| Formula | Symmetry | Case | Functional | Remark | Result | experiment |
|---|---|---|---|---|---|---|
| monoclinic TaPd₇ | C2/m | - | GFN1-xTB (tight binding) | - | volume per atom 15.1 Å^3/atom | - |
| hexagonal LiO | - | biaxially strained by -4.5% in the (101̄0) plane | PET-MAD-S 1.6 (machine-learned potential) | - | volume per atom 7.3 Å^3/atom | unstrained LiO (P63/mmc): volume = 8.37 Å³/atom (diffraction) |
| hexagonal BaAg₂Ga₃ | P6/mmm | - | r2SCAN meta-GGA | - | E_form -0.29 eV atom⁻¹ | - |
| tetragonal TaCo₂In | P4/mmm | - | DFT (PBEsol) | - | net spin moment 0.31 Bohr magnetons per atom | - |
| Cu2HfTe3 | C2/m | -2.4% uniaxial strain along [100] | DFT (PBEsol) | - | volume per atom 23.5 Å^3/atom | unstrained Cu2HfTe3 (C2/m): volume = 24.42 Å³/atom (diffraction) |
| ZnCdSn2O6 | R3 | - | MACE-MPA-0 (machine-learned potential) | - | volume per atom 12.3 Å^3/atom | - |
| triclinic Co₂PdSe₄ | P1 | Cm atomic arrangement | DFT (PBEsol) | - | volume per atom 16.5 Å^3/atom | - |
| TaIr3Al2 | P4/mmm | at 20 GPa | r2SCAN meta-GGA | - | relative change in volume ΔV/V0 -6.254 % | - |
| monoclinic InGaAlTe₃ | Cm | - | r2SCAN+D3(BJ) | - | volume per atom 32.5 Å^3/atom | - |
| MgCu2-type ScNi₂ | - | - | r2SCAN meta-GGA | - | bulk modulus B 156 GPa | - |
| orthorhombic Fe₄Ni₃Pt₂ | Imm2 | - | r2SCAN meta-GGA | - | E_form -0.18 eV atom⁻¹ | - |
| CdS | R3m | +3% uniaxial strain along [1-100] | Stillinger-Weber (force field) | - | energy relative to the unstrained structure 7.052 meV per atom; axial stress under uniaxial loading (tensile positive) 3.027 GPa | - |
| tetragonal CuNi₂In | I4̄m2 | - | DFT-LDA | - | D(E) averaged from about 0.2 eV below to about 0.2 eV above EF 0.584 states/eV per atom; average Fermi velocity 4.924 10⁵ m/s | - |
| double perovskite Sr₂AlNbO₆ | - | biaxially strained by -3% in the (001) plane | PET-OMat-S (machine-learned potential) | - | volume per atom 11.8 Å^3/atom | - |
| triclinic C₈H₁₂S₄ | P1̄ | - | rVV10 | - | volume per atom 10.9 Å^3/atom | - |
| tetragonal Pu₂Pt₂Ga | P4/mbm | - | HSE06 hybrid DFT | not the ground state | D(E) averaged from about 0.2 eV below to about 0.2 eV above EF 0.511 states/eV per atom; DOS spin polarization near EF 1.46 %; highest spin magnetic moment among all atomic sites 4.729 μB | - |
| Mg3HgS4 | Pmm2 | - | r2SCAN meta-GGA | - | volume per atom 23.4 Å^3/atom | - |
| monoclinic C₁₀H₈I₂N₂Pt | C2/c | - | r2SCAN+D3(BJ) | - | volume per atom 12.8 Å^3/atom | volume = 13.24 Å³/atom (295 K, diffraction) |
| cubic MgFe₃O₄ | Pm3̄m | moments aligned ↑↑↓ | r2SCAN meta-GGA | - | D(E) averaged from about 0.2 eV below to about 0.2 eV above EF 0.399 states/eV per atom; DOS spin polarization near EF -74.66 %; highest spin magnetic moment among all atomic sites 3.546 μB; ΔE vs. the FM-start solution 112.6 meV per Fe atom | - |
| monoclinic IrNiCu₃Al₅ | Cm | - | OFR2 | - | D(E) averaged from about 0.2 eV below to about 0.2 eV above EF 0.314 states/eV per atom | - |
| orthorhombic Ba₄Au₂BiP | Pmmm | - | DFT (PBEsol) | - | shear modulus (VRH average) 21.28 GPa; isotropic Young's modulus in the Voigt–Reuss–Hill (VRH) scheme 54.03 GPa; ν (Hill average) 0.269; longitudinal sound speed in the polycrystalline material 2.938 km s⁻¹; transverse wave speed cT in a polycrystalline solid 1.651 km s⁻¹; Debye temperature ΘD from the average sound velocity 173.3 K | - |
| monoclinic ZrPd₃Ge₂Si₂ | Pm | - | SG4 | - | D(E) averaged from about 0.2 eV below to about 0.2 eV above EF 0.362 states/eV per atom | - |
| CuAgC4N6 | Amm2 | - | r2SCAN meta-GGA | - | volume per atom 13.8 Å^3/atom | - |
| Ga3AlSe2S2 | P3m1 | +1.2% uniaxial strain along [1-100] | HSE06+D3 | - | lattice parameter along the a axis 3.696 angstrom; lattice parameter c 16.19 angstrom; volumetric mass density 4.003 g/cm³; ⟨dNN⟩ 2.390 angstrom; smallest first-neighbour distance of aluminum 2.333 angstrom; largest Al–ligand distance in the first coordination shell 2.497 angstrom | - |